DFT results

| Formula | Symmetry | Case | Method | Remark | Result | observed |
|---|---|---|---|---|---|---|
| MgPb | Pmma | +3% biaxial strain in the (001) plane, other dimensions held | DFT-PBEsol | - | average Fermi velocity 10.87 10⁵ m/s; average in-plane normal stress (+ tensile, − compressive) 2.510 GPa | - |
| FeCo₃ | #65 | -2.4% (001) biaxial strain | DFT-PBEsol | - | average Fermi velocity 3.045 10⁵ m/s; maximum spin magnetic moment on a single atom 2.448 Bohr magnetons; energy relative to the unstrained structure 18.16 meV/atom; average in-plane normal stress (+ tensile, − compressive) -11.36 GPa | - |
| PdLi₃ | #221 | - | WC | doubtful | average Fermi velocity 7.544 10⁵ m/s | - |
| CdSb | P4/mmm | on the lattice of InSb | DFT-PBEsol | doubtful | average Fermi velocity 9.827 10⁵ m/s | - |
| CuNi | #187 | under 2.5 GPa pressure | DFT-PBE | - | average Fermi velocity 3.359 10⁵ m/s | - |
| CoAg₃ | #25 | +3% uniaxial deformation along [100] | PW91 | doubtful | average Fermi velocity 2.498 10⁵ m/s | - |
| nickeline (NiAs) | #194 | under 5 GPa pressure | DFT (LDA) | doubtful | average Fermi velocity 5.744 10⁵ m/s | - |
| MnFeNi₂ | #123 | - | DFT (r2SCAN) | not the ground state; doubtful | average Fermi velocity 4.229 10⁵ m/s | - |
| AsTe | P63/mmc | started as wurtzite | DFT (r2SCAN) | - | average Fermi velocity 5.840 10⁵ m/s; E − E_rocksalt 199.1 meV/atom | - |
| AuIn | #225 | - | PBE+D3 | doubtful | average Fermi velocity 13.21 10⁵ m/s | - |
| TlHg₃ | #221 | - | r2SCAN+rVV10 | doubtful | average Fermi velocity 12.19 10⁵ m/s | - |
| VN | #194 | under 9 GPa pressure | DFT (r2SCAN) | doubtful | average Fermi velocity 2.516 10⁵ m/s | - |
| TaN | #194 | - | DFT-PBE | doubtful | average Fermi velocity 4.292 10⁵ m/s | - |
| Al₂AsSb | #123 | under 1 GPa pressure | TPSS | doubtful | average Fermi velocity 6.171 10⁵ m/s | - |
| Co₂FeAl | #225 | +1% uniaxial deformation along [001] | vdW-DF-cx | - | average Fermi velocity 5.970 10⁵ m/s; maximum spin magnetic moment on a single atom 2.782 Bohr magnetons | CoFe0.5Al0.5 (Pm-3m): ordered moment 2.68 μB (film, 10 nm, for Fe, 300 K, XMCD sum rules) |
| CuAl | #166 | - | DFT (LDA) | doubtful | average Fermi velocity 8.822 10⁵ m/s | - |
| NbN | #194 | in the unit cell of HfN | DFT-PBE | doubtful | average Fermi velocity 4.805 10⁵ m/s | - |
| RuRh | #166 | - | DFT-PBE | - | average Fermi velocity 5.930 10⁵ m/s | - |
| hcp Re | - | - | DFT (r2SCAN) | doubtful | average Fermi velocity 5.301 10⁵ m/s | - |
| CoS | #194 | under 2 GPa pressure | rSCAN | doubtful | average Fermi velocity 3.201 10⁵ m/s | - |
| AuZn₃ | #187 | - | LAK | doubtful | average Fermi velocity 11.57 10⁵ m/s | - |
| SbAlPAs | #25 | - | DFT-PBEsol | doubtful | average Fermi velocity 6.380 10⁵ m/s | - |
| B2 ZrRu | - | under 8 GPa pressure | WC | doubtful | average Fermi velocity 6.596 10⁵ m/s | - |
| YNbCoAu | Amm2 | at 6 GPa | DFT-PBEsol | - | average Fermi velocity 3.394 10⁵ m/s | - |